Simulation summary

BiCuOSe (space group P4/nmm, No. 129) was studied in r2SCAN0, where its formation energy from the elements equals -0.75 eV/atom. pyromorphite (ClO₁₂P₃Pb₅) was studied in r2SCANh (remark: of the electrons alone, at long wavelengths), where its refractive index (RI) equals 1.99 and its birefringence equals 0.00189. In the lab, it shows a refractive index of 2.06 (pyromorphite, at 589 nm, single value) and a size of the birefringence of 0.01 (pyromorphite, at 589 nm, uniaxial negative). RuIn3 (space group P42/mnm) (on the r2SCAN structure) was studied in HSE06 with spin-orbit coupling, where its theoretical Eg equals 0.56 eV. Within PBEsol, AgY (space group Pm3̄m, No. 221) is found to have a formation energy from the elements of -0.35 eV/atom. In the lab, AgY (Pm-3m) shows a formation enthalpy of -53.6 kJ/mol.